In the lab, BaFeO3 (cubic perovskite, Pm-3m) shows a saturation moment per atom of 0.7 μB (powder, in a saturating field, magnetisation). When BaFeO3 (space group Pm-3m) (spins alternating (001) planes) is calculated with hybrid DFT (HSE06), the net spin moment is 0.0 μB/atom.
In the lab, AgSbO3 (Fd-3m) shows a band gap of 2.3 eV (powder, spectroscopic ellipsometry). We ran HSE03 on AgSbO3 (space group R-3c) and found that its theoretical lowest direct band-gap energy E_dir is 0.739 eV.